Computed values

Measurements on GaP0.5As0.5 (alloy, F-43m) find a smallest direct gap of 2.04 eV (polycrystal, 1e+17 carriers per cm³, 300 K, electroreflectance). Calculations on a CuPt-ordered Ga2PAs(11-20) slab (7.8 Å thin film) with PBEsol+D3 yield a calculated minimum vertical band gap of 1.570 eV.

Experiment gives bulk BeO (wurtzite, P63mc) a band gap of 10.6 eV. Calculations on a wurtzite BeO(11-20) slab (space group P6_3mc) (5.4 Å thin film) with PBE0@PBE yield a calculated minimum vertical band gap of 8.233 eV.

In the lab, bulk ZrTiO4 (alloy, Pbcn) shows a band gap of 3.65 eV (diffuse reflectance at room temperature). With vdW-DF-C09, we obtain for a ZrTiO4(001) slab (space group P2_1) (10.3 Å thin film) a calculated minimum vertical band gap of 2.656 eV.

Experiment gives WSSe (alloy, P63/mmc) an optical gap of 1.77 eV (1 layer, micro-photoluminescence peak). Calculations on WSSe (space group R3m) with RPBE yield a calculated minimum vertical band gap of 1.801 eV.

Calculations on an InGa3P4(11-20) slab (space group P3m1) (4.0 Å thin film) with GGA-PBE yield a calculated minimum vertical band gap of 2.037 eV.

Calculations on a Ba2LaTaO6(010) slab (space group C2/m) (12.3 Å thin film) with GGA-PBE yield a calculated minimum vertical band gap of 2.338 eV.

When bulk AlN (wurtzite, P63mc) is measured, the band gap is 6.2 eV (300 K, direct). Calculations on a w-AlN(11-20) slab (4.7 Å thin film) with HSE06@PBE yield a calculated minimum vertical band gap of 3.236 eV.

As measured, GaTe0.5Se0.5 (alloy, monoclinic, C2/m) has a band gap of 1.8 eV (nanostructure, photoluminescence). With HSE06@PBE, we obtain for Ga2TeSe (space group R3m) a calculated minimum vertical band gap of 1.023 eV.

Calculations on a slab cut parallel to the (110) plane of AlSb (~9 Å thick, outermost Sb replaced by P) with GGA-PBEsol yield a calculated minimum vertical band gap of 0.689 eV.

With PBE+D3(BJ), we obtain for α-LiAlO2 (space group R-3m) a calculated minimum vertical band gap of 6.539 eV.

Calculations on NaBS2 (space group P2_1/c) with HSE yield a calculated minimum vertical band gap of 3.116 eV.

When bulk MgTe (β, wurtzite, P63mc) is measured, the band gap is 3.49 eV (direct). Calculations on a wurtzite MgTe(10-10) slab (11.9 Å thin film) with GGA-PBE yield a calculated minimum vertical band gap of 2.482 eV.

Calculations on an YScN2(110) slab (space group P4/mmm) (4.7 Å thin film) with HSE yield a calculated minimum vertical band gap of 1.409 eV.

Calculations on a wolframite-type ScTaO4(001) slab (5.2 Å thin film) with GGA-PBE yield a calculated minimum vertical band gap of 2.985 eV.

As measured, Bi2Se3 (R-3m) has a band gap of 0.27 eV (tetradymite, 298 K). With PBE0@PBE, we obtain for rhombohedral Bi2Se3 (space group R-3m) a calculated minimum vertical band gap of 1.264 eV.

In experiments on bulk AlP (zincblende, F-43m), the smallest direct gap is 3.62 eV (298 K). With PBE0@PBE, we obtain for a cubic AlP(110) slab (5.8 Å thin film) a calculated minimum vertical band gap of 1.922 eV.

Calculations on a 2D slab of In2SeS (space group R3m) (3L) with r2SCAN+D3(BJ) yield a calculated minimum vertical band gap of 1.306 eV.

Calculations on a 2D slab of BiSb3Se2Te4 (space group Cm) (3L) with HSE yield a calculated minimum vertical band gap of 0.500 eV.

As measured, bulk HfO2 (monoclinic, P21/c) has a smallest direct gap of 5.61 eV (powder, 300 K, diffuse reflectance). Calculations on the (100) surface of HfO2 (space group Pca21) (10.6 Å film) with PW91 yield a calculated minimum vertical band gap of 4.116 eV.

With optB88-vdW, we obtain for a 2D slab of PtPBr (space group P3m1) (5L) a calculated minimum vertical band gap of 1.282 eV.

Calculations on the (001) surface of BiF3 (space group Pnma) (7.6 Å film) with HSE yield a calculated minimum vertical band gap of 5.744 eV.

Calculations on a sheet of HfPtS4 (space group P2/m) (1 layer) with GGA-PBEsol yield a calculated minimum vertical band gap of 1.048 eV.

Calculations on an Al2NP(11-20) slab (space group R3m) (5.2 Å thin film) with LDA yield a calculated minimum vertical band gap of 0.745 eV.

With HSE, we obtain for a 2D slab of InGaSSe (space group R3m) (3L) a calculated minimum vertical band gap of 1.892 eV.